Relaxed structures from a DFT study of Li on Nb's site in Nb2O5 (C2/c)

They can include metastable forms and reference structures, such as a clean host or a free molecule. Learned potentials proposed many of the starting structures, and made any amorphous part.

A periodic cell (LiNb47O120, charge -2), relaxed in r2SCAN:
168
Lattice="-12.7944 0 -0.0595 -3.5454 7.3394 -10.813 -3.5454 -7.3394 -10.813" pbc="T T T"
O -7.518 0.297 -20.243
Li -18.576 1.012 -20.132
O -10.276 -0.387 -19.607
O -12.796 0.283 -19.128
O -15.663 -0.174 -18.821
O -11.763 -2.093 -18.273
O -18.119 0.362 -18.178
O -14.625 1.988 -17.69
Nb -6.368 -1.156 -17.587
Nb -9.962 -1.127 -17.63
Nb -12.829 1.311 -17.617
O -8.165 -0.454 -17.548
Nb -16.401 1.173 -17.508
O -17.337 -2.061 -16.951
O -17.354 2.798 -16.999
O -10.994 0.375 -16.947
O -7.047 -2.723 -16.4
O -13.514 -0.263 -16.446
O -7.08 2.162 -16.405
O -9.962 -2.167 -16.103
O -16.261 0.307 -15.952
O -9.937 2.741 -16.049
O -12.471 -2.803 -15.582
O -12.485 2.103 -15.574
O -6.043 -0.369 -15.499
O -8.859 -4.435 -14.915
Nb -10.637 -3.68 -14.936
Nb -7.073 -3.735 -14.884
O -15.276 -2.004 -14.904
Nb -17.077 -1.303 -14.884
Nb -13.495 -1.269 -14.925
O -8.887 0.466 -14.905
Nb -10.674 1.23 -14.936
Nb -7.102 1.181 -14.876
O -15.271 2.906 -14.935
Nb -17.064 3.634 -14.92
Nb -13.508 3.685 -14.881
O -11.691 -0.352 -14.258
O -11.636 4.512 -14.259
O -5.256 -2.847 -14.193
O -5.265 2.07 -14.212
O -14.205 0.277 -13.752
O -14.198 -4.689 -13.681
O -7.775 -2.179 -13.726
O -7.78 2.72 -13.709
O -14.145 5.164 -13.706
O -17.019 -5.194 -13.398
O -10.622 -2.684 -13.408
O -10.641 2.151 -13.366
O -17.017 4.609 -13.381
O -17.048 -0.324 -13.347
O -13.155 -2.09 -12.894
O -13.151 2.798 -12.868
O -6.742 -4.547 -12.846
O -6.768 0.35 -12.831
O -6.754 5.26 -12.836
Nb -11.313 -6.056 -12.259
O -9.526 -5.34 -12.258
Nb -11.345 -1.116 -12.279
Nb -7.768 -6.094 -12.183
Nb -14.091 -3.659 -12.163
O -15.925 -3.023 -12.155
Nb -7.778 -1.21 -12.182
O -9.559 -0.436 -12.231
Nb -14.199 1.277 -12.228
Nb -4.97 1.266 -12.171
O -15.987 2.005 -12.247
Nb -11.35 3.712 -12.201
Nb -7.778 3.726 -12.176
O -9.558 4.436 -12.209
Nb -14.184 6.236 -12.15
Nb -4.944 6.157 -12.169
Nb -4.939 -3.67 -12.147
O -12.159 -4.381 -11.724
O -12.387 0.369 -11.57
O -12.339 5.237 -11.59
O -5.962 -2.103 -11.522
O -5.984 2.802 -11.518
O -14.94 -0.219 -11.057
O -14.921 4.586 -11.083
O -8.504 -2.716 -11.032
O -8.503 2.163 -11.03
O -8.51 7.061 -11.038
O -11.333 -7.006 -10.706
O -14.3 -5.095 -10.659
O -11.273 -2.075 -10.684
O -11.338 2.719 -10.666
O -4.949 5.148 -10.653
O -4.932 -4.655 -10.624
O -4.958 0.285 -10.63
O -13.789 -2.636 -10.262
O -13.828 6.853 -10.266
O -7.51 -5.251 -10.189
O -7.472 -0.369 -10.152
O -13.865 2.096 -10.175
O -7.486 4.531 -10.147
O -13.341 -5.056 -9.586
Nb -11.979 -3.582 -9.644
Nb -12.176 6.162 -9.551
Nb -5.552 -6.249 -9.477
O -10.273 -4.464 -9.526
Nb -8.472 -3.761 -9.512
O -3.884 -1.987 -9.485
Nb -5.669 -1.27 -9.481
Nb -14.899 -1.236 -9.534
O -10.283 0.458 -9.51
Nb -12.067 1.2 -9.5
Nb -8.498 1.175 -9.497
O -3.889 2.916 -9.459
Nb -14.893 3.645 -9.533
Nb -5.679 3.64 -9.466
O -10.318 5.392 -9.544
Nb -8.556 6.077 -9.491
O -13.088 -0.34 -8.858
O -6.697 -2.813 -8.838
O -6.697 2.081 -8.83
O -13.09 4.538 -8.839
O -9.237 -2.165 -8.362
O -2.901 -4.619 -8.32
O -2.821 0.307 -8.317
O -9.227 2.722 -8.345
O -2.808 5.172 -8.292
O -12.105 -2.797 -7.988
O -5.664 -0.279 -7.95
O -12.051 2.173 -7.964
O -5.681 -5.186 -7.909
O -5.667 4.614 -7.934
O -8.24 -4.52 -7.469
O -14.587 -2.076 -7.53
O -8.189 0.362 -7.462
O -14.582 2.81 -7.465
Nb -2.807 -3.683 -6.853
Nb -6.334 -3.677 -6.831
O -4.608 -2.888 -6.771
Nb -12.791 -1.22 -6.836
Nb -9.194 -1.215 -6.821
O -11.004 -0.504 -6.837
Nb -6.39 1.266 -6.792
Nb -2.809 1.265 -6.767
O -4.598 1.988 -6.774
Nb -12.794 3.733 -6.818
Nb -9.226 3.71 -6.811
O -11.006 4.454 -6.808
O -7.414 -2.098 -6.154
O -13.798 0.346 -6.167
O -7.418 2.809 -6.15
O -9.947 -2.716 -5.634
O -3.521 -0.286 -5.623
O -9.948 2.177 -5.64
O -12.783 -2.182 -5.286
O -6.371 0.272 -5.27
O -12.784 2.727 -5.287
O -8.9 -0.358 -4.76
O -2.493 -2.806 -4.675
O -2.501 2.07 -4.723
O -5.304 -1.998 -4.086
Nb -7.097 -1.294 -4.123
Nb -3.521 -1.273 -4.084
O -11.699 0.44 -4.135
Nb -13.478 1.167 -4.131
Nb -9.913 1.179 -4.11
O -8.111 2.101 -3.494
O -1.705 -0.368 -3.406
O -4.216 0.268 -2.919
O -7.075 -0.271 -2.605
O -9.586 0.376 -2.07
O -12.424 -0.417 -1.446
O -2.427 0.347 -0.692

A periodic cell (LiNb47O120), relaxed in r2SCAN with forces of up to 0.22 eV/Å left:
168
Lattice="-12.7944 0 -0.0595 -3.5454 7.3394 -10.813 -3.5454 -7.3394 -10.813" pbc="T T T"
O -7.383 0.442 -20.631
Li -18.285 1.076 -20.008
O -10.222 -0.361 -19.656
O -12.755 0.3 -19.163
O -15.581 -0.297 -18.699
O -11.755 -2.077 -18.282
O -18.112 0.339 -18.157
O -8.154 -0.432 -17.671
Nb -9.938 -1.164 -17.616
Nb -6.356 -1.154 -17.591
Nb -16.349 1.266 -17.607
Nb -12.767 1.303 -17.633
O -14.54 2.007 -17.579
O -10.967 0.374 -16.95
O -17.357 -2.096 -16.946
O -17.35 2.835 -16.93
O -13.495 -0.269 -16.51
O -7.094 -2.707 -16.411
O -7.071 2.148 -16.424
O -9.936 -2.151 -16.081
O -9.928 2.73 -16.066
O -16.32 0.295 -16.034
O -12.456 -2.781 -15.58
O -12.463 2.102 -15.567
O -6.066 -0.369 -15.501
Nb -13.477 -1.22 -14.972
O -8.868 -4.414 -14.89
Nb -10.652 -3.699 -14.905
Nb -7.068 -3.7 -14.892
O -15.251 -1.99 -14.891
Nb -17.035 -1.247 -14.922
O -8.863 0.458 -14.907
Nb -10.647 1.187 -14.938
Nb -7.074 1.183 -14.884
O -15.284 2.936 -14.892
Nb -13.491 3.643 -14.891
Nb -17.066 3.664 -14.905
O -11.673 -0.35 -14.266
O -5.268 -2.808 -14.203
O -5.273 2.121 -14.186
O -11.673 4.527 -14.245
O -14.193 0.301 -13.779
O -7.796 -2.157 -13.721
O -7.81 2.715 -13.711
O -14.172 5.178 -13.694
O -14.225 -4.654 -13.644
O -17.062 -5.175 -13.402
O -10.648 -2.688 -13.381
O -17.042 -0.293 -13.36
O -10.631 2.148 -13.369
O -16.954 4.726 -13.379
O -13.17 -2.027 -12.937
O -13.162 2.796 -12.865
O -6.78 -4.531 -12.829
O -6.758 0.37 -12.828
O -6.817 5.244 -12.82
Nb -11.355 -6.094 -12.189
Nb -7.816 -6.08 -12.208
O -9.596 -5.314 -12.201
Nb -4.965 -3.64 -12.175
Nb -14.07 -3.492 -12.233
Nb -7.746 -1.192 -12.183
Nb -11.291 -1.14 -12.202
O -9.53 -0.424 -12.154
Nb -14.182 1.245 -12.217
Nb -4.956 1.258 -12.153
O -15.967 1.982 -12.209
Nb -11.34 3.65 -12.212
O -9.579 4.436 -12.2
Nb -5.147 6.072 -12.19
O -15.93 -3.032 -12.115
Nb -7.836 3.636 -12.142
Nb -14.059 6.128 -12.112
O -12.378 0.367 -11.563
O -12.355 5.223 -11.584
O -12.539 -4.616 -11.491
O -5.966 -2.068 -11.517
O -5.994 2.805 -11.51
O -16.056 -6.495 -11.129
O -14.884 -0.32 -11.069
O -14.964 4.6 -11.07
O -8.492 -2.723 -11.022
O -8.537 2.138 -11.009
O -8.504 7.074 -11.04
O -11.302 -7.042 -10.653
O -11.403 -2.198 -10.741
O -11.343 2.71 -10.655
O -5.001 -4.583 -10.621
O -4.96 0.291 -10.608
O -5.012 5.174 -10.625
O -13.933 -2.892 -10.182
O -13.882 2.085 -10.174
O -13.78 6.889 -10.21
O -7.474 -5.263 -10.131
O -7.481 -0.365 -10.117
O -7.505 4.516 -10.137
O -10.314 5.366 -9.551
Nb -5.737 -6.128 -9.485
O -10.291 -4.426 -9.517
Nb -12.129 -3.776 -9.462
Nb -8.53 -3.697 -9.479
O -3.901 -1.987 -9.462
Nb -14.915 -1.283 -9.508
Nb -5.686 -1.259 -9.452
O -10.31 0.43 -9.493
Nb -8.537 1.143 -9.456
Nb -12.104 1.185 -9.494
O -3.914 2.91 -9.463
Nb -14.924 3.637 -9.519
Nb -5.715 3.61 -9.454
Nb -12.177 6.139 -9.461
Nb -8.576 6.063 -9.503
O -13.111 -0.37 -8.872
O -13.008 -5.256 -8.753
O -6.696 -2.806 -8.815
O -6.722 2.071 -8.809
O -13.097 4.504 -8.839
O -2.836 -4.613 -8.371
O -9.228 -2.16 -8.325
O -2.834 0.283 -8.328
O -9.24 2.707 -8.316
O -2.808 5.18 -8.313
O -12.063 -2.695 -7.983
O -12.078 2.147 -7.954
O -5.654 -5.193 -7.932
O -5.681 -0.283 -7.912
O -5.687 4.601 -7.929
O -8.184 -4.51 -7.464
O -14.584 -2.09 -7.509
O -14.604 2.806 -7.478
O -8.209 0.362 -7.435
Nb -2.789 -3.721 -6.864
Nb -6.363 -3.597 -6.781
O -4.594 -2.923 -6.775
Nb -12.805 -1.194 -6.819
Nb -9.243 -1.181 -6.776
O -11.015 -0.445 -6.796
Nb -6.4 1.268 -6.762
Nb -2.829 1.267 -6.786
O -4.619 1.996 -6.779
Nb -12.8 3.719 -6.808
Nb -9.225 3.721 -6.796
O -11.009 4.436 -6.798
O -13.834 0.357 -6.169
O -7.418 -2.072 -6.114
O -7.427 2.815 -6.121
O -3.571 -0.289 -5.656
O -9.953 -2.708 -5.616
O -9.955 2.199 -5.591
O -12.79 -2.154 -5.271
O -12.793 2.712 -5.281
O -6.398 0.296 -5.222
O -2.515 -2.785 -4.652
O -8.925 -0.342 -4.741
O -2.53 2.084 -4.74
O -5.347 -1.988 -4.082
Nb -7.123 -1.266 -4.081
Nb -3.556 -1.257 -4.12
O -11.736 0.45 -4.073
Nb -13.521 1.176 -4.126
Nb -9.953 1.195 -4.068
O -1.767 -0.352 -3.416
O -8.148 2.122 -3.415
O -4.278 0.281 -2.93
O -7.124 -0.271 -2.535
O -9.63 0.364 -2.044
O -12.459 -0.302 -1.202
O -2.45 0.368 -0.744

A periodic cell (LiNb47O120, charge +2), relaxed in r2SCAN with forces of up to 0.12 eV/Å left:
168
Lattice="-12.7944 0 -0.0595 -3.5454 7.3394 -10.813 -3.5454 -7.3394 -10.813" pbc="T T T"
Li -17.999 0.767 -20.006
O -10.204 -0.356 -19.654
O -12.739 0.299 -19.157
O -15.66 -0.263 -18.79
O -11.752 -2.061 -18.287
O -18.158 0.379 -18.16
O -8.161 -0.434 -17.683
Nb -16.366 1.281 -17.651
Nb -9.941 -1.176 -17.586
Nb -6.371 -1.157 -17.603
Nb -12.773 1.292 -17.624
O -14.559 1.999 -17.621
O -17.363 -2.084 -16.964
O -10.967 0.377 -16.964
O -17.38 2.843 -16.925
O -13.505 -0.254 -16.496
O -7.066 2.131 -16.522
O -7.111 -2.707 -16.429
O -16.319 0.316 -16.066
O -9.919 2.756 -16.074
O -9.929 -2.135 -16.041
O -12.461 -2.769 -15.57
O -12.43 2.104 -15.582
O -6.078 -0.362 -15.514
Nb -17.031 -1.196 -14.965
Nb -13.49 -1.21 -14.953
O -8.894 -4.413 -14.895
Nb -10.681 -3.679 -14.886
Nb -7.116 -3.694 -14.909
O -15.264 -1.979 -14.904
O -8.855 0.476 -14.936
Nb -10.668 1.191 -14.911
Nb -7.088 1.197 -14.915
O -15.195 2.873 -14.859
Nb -16.926 3.599 -14.864
Nb -13.416 3.69 -14.886
O -11.624 4.532 -14.258
O -5.274 -2.798 -14.217
O -11.679 -0.35 -14.249
O -5.255 2.106 -14.235
O -14.191 0.293 -13.758
O -7.771 2.749 -13.762
O -14.218 -4.628 -13.661
O -7.797 -2.149 -13.72
O -14.144 5.16 -13.731
O -17.04 -5.158 -13.371
O -17.052 -0.287 -13.382
O -10.613 2.158 -13.374
O -17.034 4.627 -13.363
O -10.664 -2.696 -13.349
O -13.185 -2.04 -12.908
O -6.772 0.394 -12.866
O -13.123 2.788 -12.861
O -6.791 -4.502 -12.821
O -6.791 5.305 -12.83
Nb -4.985 -3.511 -12.304
Nb -11.379 -6.099 -12.183
O -9.603 -5.284 -12.156
Nb -14.092 -3.516 -12.211
Nb -11.326 -1.145 -12.181
Nb -7.784 -1.139 -12.202
O -9.565 -0.407 -12.167
Nb -14.172 1.278 -12.217
Nb -4.962 1.279 -12.17
O -15.972 1.989 -12.228
Nb -11.332 3.685 -12.168
Nb -7.779 3.715 -12.205
O -9.547 4.439 -12.205
Nb -14.201 6.179 -12.162
Nb -4.982 6.17 -12.159
Nb -7.838 -5.994 -12.123
O -15.972 -2.981 -12.123
O -12.333 5.212 -11.594
O -12.505 -4.578 -11.493
O -5.993 -2.04 -11.535
O -12.396 0.361 -11.539
O -5.976 2.832 -11.522
O -15.081 -5.39 -11.072
O -14.91 -0.295 -11.062
O -14.917 4.555 -11.096
O -8.521 -2.691 -11.027
O -8.508 2.175 -11.039
O -8.492 7.123 -11.006
O -5.051 -4.538 -10.679
O -11.419 -2.181 -10.695
O -11.316 -7.036 -10.647
O -4.968 0.299 -10.632
O -11.338 2.703 -10.63
O -4.959 5.226 -10.599
O -13.775 6.818 -10.28
O -15.997 -5.181 -10.196
O -13.953 -2.863 -10.165
O -13.883 2.068 -10.161
O -7.489 4.544 -10.156
O -7.476 -5.196 -10.109
O -7.487 -0.341 -10.142
O -3.677 -6.412 -9.633
O -10.298 5.339 -9.567
Nb -5.844 -6.107 -9.477
O -10.318 -4.406 -9.486
Nb -12.153 -3.747 -9.45
O -3.917 -1.988 -9.474
Nb -14.939 -1.247 -9.514
Nb -5.693 -1.227 -9.454
O -10.298 0.454 -9.481
Nb -12.092 1.183 -9.479
Nb -8.521 1.204 -9.499
O -3.908 2.91 -9.451
Nb -14.914 3.63 -9.532
Nb -5.69 3.641 -9.471
Nb -8.567 6.046 -9.503
Nb -12.154 6.072 -9.517
Nb -8.593 -3.578 -9.443
O -13.156 -5.186 -8.751
O -6.716 -2.774 -8.822
O -13.122 -0.384 -8.823
O -6.713 2.097 -8.815
O -13.091 4.487 -8.838
O -9.259 -2.099 -8.323
O -2.843 0.269 -8.293
O -9.236 2.734 -8.323
O -2.794 5.214 -8.347
O -12.068 -2.686 -7.958
O -5.674 -5.17 -7.943
O -5.676 -0.26 -7.915
O -12.08 2.143 -7.936
O -5.694 4.612 -7.928
O -8.181 -4.488 -7.456
O -14.636 -2.169 -7.502
O -14.606 2.808 -7.469
O -8.206 0.386 -7.427
O -4.547 -2.983 -6.87
Nb -6.415 -3.6 -6.781
Nb -12.779 -1.173 -6.809
Nb -6.395 1.305 -6.768
Nb -2.818 1.279 -6.764
O -4.605 2.001 -6.75
Nb -12.796 3.725 -6.807
Nb -9.226 3.731 -6.796
O -11.013 4.452 -6.803
Nb -9.225 -1.119 -6.748
O -11.019 -0.423 -6.741
Nb -2.789 -3.434 -6.339
O -13.834 0.344 -6.15
O -7.407 -2.049 -6.128
O -7.427 2.839 -6.12
O -9.925 -2.703 -5.636
O -3.55 -0.285 -5.6
O -9.946 2.206 -5.596
O -12.846 -2.187 -5.272
O -12.797 2.729 -5.266
O -6.398 0.31 -5.234
O -8.912 -0.34 -4.739
O -2.53 2.097 -4.715
O -2.582 -2.759 -4.617
O -5.32 -1.966 -4.082
Nb -7.104 -1.235 -4.076
O -11.725 0.469 -4.091
Nb -13.499 1.213 -4.107
Nb -9.945 1.211 -4.068
Nb -3.623 -1.056 -3.951
O -1.755 -0.328 -3.385
O -8.149 2.122 -3.411
O -4.353 0.403 -2.918
O -7.089 -0.254 -2.529
O -9.616 0.369 -2.049
O -12.44 -0.45 -1.418
O -2.439 0.403 -0.708

A periodic cell (LiNb47O120, charge -3, atomic moments summing to 0.8 μB), relaxed in r2SCAN:
168
Lattice="-12.7944 0 -0.0595 -3.5454 7.3394 -10.813 -3.5454 -7.3394 -10.813" pbc="T T T"
O -7.508 0.338 -20.217
O -10.271 -0.375 -19.608
O -12.8 0.291 -19.13
O -15.614 -0.303 -18.75
O -11.769 -2.094 -18.268
O -18.145 0.341 -18.195
Nb -16.393 1.262 -17.671
Nb -9.969 -1.135 -17.628
Nb -6.382 -1.144 -17.62
O -8.185 -0.45 -17.553
Nb -12.8 1.311 -17.609
O -14.578 1.992 -17.587
O -17.382 -2.092 -16.975
O -17.371 2.821 -16.959
O -10.988 0.379 -16.946
O -13.507 -0.265 -16.459
O -7.092 -2.729 -16.43
O -7.101 2.158 -16.423
O -9.982 -2.163 -16.086
O -16.352 0.293 -16.08
O -9.945 2.729 -16.05
O -12.488 -2.818 -15.591
O -12.482 2.105 -15.556
O -6.092 -0.376 -15.527
O -15.284 -1.997 -14.959
Nb -13.492 -1.276 -14.95
Nb -17.049 -1.23 -14.952
O -8.874 -4.407 -14.882
Nb -10.647 -3.706 -14.937
Nb -7.053 -3.699 -14.901
O -8.89 0.466 -14.895
Nb -10.69 1.201 -14.907
Nb -7.107 1.177 -14.892
O -15.282 2.897 -14.895
Nb -17.075 3.624 -14.924
Nb -13.519 3.677 -14.867
O -11.693 -0.351 -14.274
O -5.294 -2.796 -14.225
O -5.287 2.072 -14.216
O -11.648 4.499 -14.24
O -14.138 -4.614 -13.784
O -7.829 -2.169 -13.732
O -14.205 0.177 -13.688
O -7.798 2.723 -13.713
O -14.145 5.151 -13.679
O -17.043 -5.163 -13.42
O -10.78 -2.714 -13.37
O -17.049 -0.286 -13.388
O -17.06 4.598 -13.379
O -10.644 2.142 -13.346
O -6.773 -4.529 -12.853
O -13.146 -2.095 -12.892
O -13.166 2.757 -12.858
O -6.771 0.354 -12.84
O -6.783 5.262 -12.829
Nb -11.344 -6.088 -12.214
Nb -7.792 -6.059 -12.177
O -9.574 -5.329 -12.233
Nb -4.958 -3.621 -12.176
O -15.99 -2.897 -12.211
Nb -11.323 -1.164 -12.171
Nb -7.79 -1.203 -12.188
O -9.55 -0.419 -12.203
Nb -14.204 1.249 -12.194
Nb -4.985 1.255 -12.173
O -15.983 1.973 -12.232
Nb -11.358 3.694 -12.19
Nb -7.792 3.715 -12.177
O -9.573 4.425 -12.191
Nb -4.975 6.153 -12.168
Nb -14.193 6.236 -12.126
Nb -14.355 -3.988 -12.004
O -12.354 5.208 -11.585
O -12.362 -4.543 -11.537
O -5.985 -2.074 -11.52
O -12.398 0.342 -11.544
O -5.996 2.798 -11.52
O -14.996 -5.384 -11.16
O -14.929 4.577 -11.074
O -8.522 -2.699 -11.03
O -14.91 -0.293 -11.031
O -8.514 2.156 -11.027
O -8.513 7.069 -11.037
O -11.309 -7.049 -10.678
O -11.332 -2.145 -10.663
O -11.358 2.696 -10.653
O -4.976 -4.613 -10.648
O -4.962 0.279 -10.635
O -4.967 5.152 -10.643
O -13.795 6.854 -10.254
O -7.544 -5.234 -10.186
O -13.899 -2.857 -10.2
O -13.887 2.063 -10.176
O -7.477 -0.359 -10.142
O -7.493 4.53 -10.143
Nb -5.541 -6.22 -9.494
O -10.289 -4.437 -9.503
Nb -12.106 -3.773 -9.492
Nb -8.506 -3.738 -9.505
O -3.903 -1.994 -9.472
Nb -14.901 -1.309 -9.509
Nb -5.691 -1.272 -9.471
O -10.296 0.442 -9.501
Nb -12.085 1.178 -9.49
Nb -8.513 1.172 -9.491
O -3.912 2.894 -9.472
Nb -14.92 3.63 -9.529
Nb -5.698 3.639 -9.466
O -10.302 5.373 -9.542
Nb -12.163 6.116 -9.512
Nb -8.547 6.094 -9.489
Li -14.933 -6.215 -9.407
O -13.108 -0.367 -8.863
O -13.008 -5.243 -8.79
O -6.711 -2.798 -8.833
O -6.712 2.083 -8.824
O -13.1 4.495 -8.848
O -9.235 2.725 -8.358
O -2.863 -4.574 -8.348
O -9.235 -2.148 -8.332
O -2.839 0.265 -8.314
O -2.827 5.153 -8.316
O -12.071 -2.704 -7.985
O -12.073 2.147 -7.952
O -5.681 -5.162 -7.922
O -5.674 -0.275 -7.942
O -5.677 4.606 -7.929
O -8.235 -4.506 -7.464
O -14.587 -2.076 -7.503
O -8.196 0.37 -7.452
O -14.599 2.788 -7.477
Nb -6.342 -3.679 -6.815
Nb -2.816 -3.686 -6.845
O -4.612 -2.881 -6.765
Nb -12.776 -1.211 -6.817
Nb -9.2 -1.202 -6.788
O -11.003 -0.464 -6.793
Nb -2.825 1.239 -6.775
Nb -6.398 1.261 -6.78
O -4.61 1.984 -6.777
Nb -12.817 3.721 -6.818
Nb -9.242 3.706 -6.817
O -11.02 4.434 -6.816
O -13.817 0.349 -6.165
O -7.424 -2.094 -6.136
O -7.423 2.814 -6.128
O -9.941 2.153 -5.679
O -9.964 -2.712 -5.613
O -3.546 -0.28 -5.611
O -12.784 -2.175 -5.265
O -6.376 0.28 -5.252
O -12.797 2.718 -5.29
O -2.516 -2.793 -4.665
O -8.901 -0.349 -4.737
O -2.521 2.079 -4.734
O -5.334 -1.988 -4.079
Nb -7.139 -1.285 -4.102
Nb -3.552 -1.274 -4.073
O -11.721 0.451 -4.115
Nb -13.505 1.162 -4.128
Nb -9.948 1.233 -4.095
O -8.094 2.082 -3.472
O -1.733 -0.363 -3.397
O -4.237 0.277 -2.897
O -7.093 -0.291 -2.564
O -9.6 0.366 -2.072
O -12.448 -0.472 -1.463
O -2.438 0.364 -0.693

A periodic cell (LiNb47O120, charge -1, atomic moments summing to 0.8 μB), relaxed in r2SCAN with forces of up to 0.27 eV/Å left:
168
Lattice="-12.7944 0 -0.0595 -3.5454 7.3394 -10.813 -3.5454 -7.3394 -10.813" pbc="T T T"
O -7.361 0.704 -20.565
Li -18.184 1.088 -19.997
O -10.216 -0.366 -19.649
O -12.749 0.299 -19.151
O -15.604 -0.305 -18.734
O -11.754 -2.072 -18.273
O -18.111 0.335 -18.163
O -8.152 -0.432 -17.66
Nb -9.937 -1.161 -17.604
Nb -6.355 -1.155 -17.592
Nb -16.342 1.249 -17.61
Nb -12.762 1.308 -17.62
O -14.542 1.997 -17.582
O -10.967 0.375 -16.954
O -17.361 -2.097 -16.949
O -17.354 2.811 -16.947
O -13.505 -0.27 -16.503
O -7.097 -2.711 -16.413
O -7.086 2.146 -16.432
O -9.937 -2.146 -16.067
O -9.93 2.742 -16.058
O -16.316 0.283 -16.036
O -12.458 -2.776 -15.57
O -12.459 2.102 -15.565
O -6.071 -0.372 -15.504
Nb -13.486 -1.217 -14.963
O -8.877 -4.41 -14.883
Nb -10.659 -3.695 -14.896
Nb -7.078 -3.695 -14.887
O -15.259 -1.991 -14.886
Nb -17.046 -1.247 -14.917
O -8.875 0.461 -14.906
Nb -10.663 1.208 -14.912
Nb -7.09 1.186 -14.888
O -15.271 2.912 -14.903
Nb -17.067 3.625 -14.916
Nb -13.499 3.663 -14.88
O -11.684 -0.35 -14.256
O -5.277 -2.809 -14.2
O -5.273 2.069 -14.207
O -11.642 4.518 -14.249
O -14.198 0.295 -13.768
O -7.8 -2.146 -13.721
O -7.794 2.727 -13.718
O -14.138 5.146 -13.694
O -14.235 -4.655 -13.639
O -17.072 -5.182 -13.376
O -10.652 -2.689 -13.369
O -17.047 -0.299 -13.354
O -10.628 2.153 -13.357
O -17.078 4.594 -13.369
O -13.183 -2.038 -12.922
O -13.148 2.783 -12.862
O -6.798 -4.525 -12.827
O -6.768 0.381 -12.826
O -6.796 5.271 -12.832
Nb -11.375 -6.104 -12.181
Nb -7.828 -6.085 -12.208
O -9.614 -5.325 -12.197
Nb -4.988 -3.629 -12.168
Nb -14.088 -3.503 -12.22
Nb -7.758 -1.173 -12.183
Nb -11.303 -1.137 -12.199
O -9.544 -0.413 -12.154
Nb -14.176 1.256 -12.212
Nb -4.961 1.273 -12.159
O -15.966 1.981 -12.21
Nb -11.355 3.7 -12.18
Nb -7.796 3.712 -12.179
O -9.569 4.438 -12.194
Nb -5.005 6.155 -12.174
O -15.946 -3.041 -12.094
Nb -14.199 6.183 -12.134
O -12.38 0.365 -11.553
O -12.352 5.215 -11.576
O -12.549 -4.618 -11.48
O -5.973 -2.04 -11.525
O -5.983 2.823 -11.512
O -14.883 -0.318 -11.06
O -14.925 4.57 -11.065
O -8.503 -2.708 -11.021
O -8.515 2.172 -11.011
O -8.518 7.075 -11.031
O -15.854 -5.968 -10.686
O -11.404 -2.194 -10.733
O -11.311 -7.045 -10.642
O -5.114 -4.521 -10.598
O -4.964 0.302 -10.615
O -11.347 2.709 -10.643
O -4.97 5.209 -10.613
O -13.935 -2.887 -10.168
O -13.883 2.071 -10.163
O -13.796 6.859 -10.24
O -7.534 -5.256 -10.111
O -7.483 -0.351 -10.121
O -7.496 4.538 -10.14
O -10.316 5.356 -9.55
Nb -5.818 -6.095 -9.476
O -10.304 -4.413 -9.512
Nb -12.139 -3.765 -9.459
Nb -8.555 -3.662 -9.465
O -3.905 -1.973 -9.454
Nb -14.912 -1.273 -9.498
Nb -5.69 -1.246 -9.455
O -10.295 0.445 -9.486
Nb -12.083 1.187 -9.486
Nb -8.517 1.186 -9.476
O -3.913 2.91 -9.454
Nb -14.915 3.625 -9.511
Nb -5.697 3.644 -9.468
Nb -12.188 6.113 -9.495
Nb -8.583 6.062 -9.496
O -13.106 -0.368 -8.865
O -6.71 -2.788 -8.811
O -6.715 2.097 -8.808
O -13.099 4.494 -8.831
O -12.989 -5.256 -8.748
O -2.81 -4.584 -8.346
O -9.244 -2.137 -8.322
O -2.837 0.288 -8.317
O -9.244 2.726 -8.313
O -2.806 5.186 -8.319
O -12.066 -2.695 -7.973
O -5.689 -5.173 -7.917
O -5.682 -0.267 -7.917
O -12.076 2.146 -7.938
O -5.683 4.613 -7.926
O -8.202 -4.493 -7.453
O -14.586 -2.079 -7.494
O -14.606 2.801 -7.461
O -8.209 0.376 -7.425
Nb -2.794 -3.705 -6.838
Nb -6.37 -3.583 -6.768
O -4.603 -2.91 -6.772
Nb -12.812 -1.198 -6.803
Nb -9.246 -1.159 -6.768
O -11.022 -0.439 -6.79
Nb -6.404 1.279 -6.76
Nb -2.834 1.257 -6.766
O -4.617 1.998 -6.76
Nb -12.803 3.715 -6.801
Nb -9.23 3.728 -6.788
O -11.014 4.444 -6.789
O -13.829 0.359 -6.156
O -7.423 -2.057 -6.109
O -7.428 2.827 -6.115
O -9.948 -2.701 -5.617
O -3.552 -0.289 -5.625
O -9.951 2.207 -5.587
O -12.793 -2.162 -5.258
O -12.799 2.722 -5.262
O -6.4 0.3 -5.224
O -2.518 -2.801 -4.671
O -8.928 -0.338 -4.734
O -2.529 2.087 -4.722
O -5.341 -1.984 -4.074
Nb -7.12 -1.266 -4.073
Nb -3.539 -1.281 -4.09
O -11.733 0.462 -4.107
Nb -13.52 1.184 -4.109
Nb -9.954 1.198 -4.064
O -1.759 -0.358 -3.409
O -8.153 2.127 -3.409
O -4.289 0.29 -2.93
O -7.125 -0.271 -2.528
O -9.634 0.362 -2.046
O -12.449 -0.509 -1.487
O -2.46 0.385 -0.731
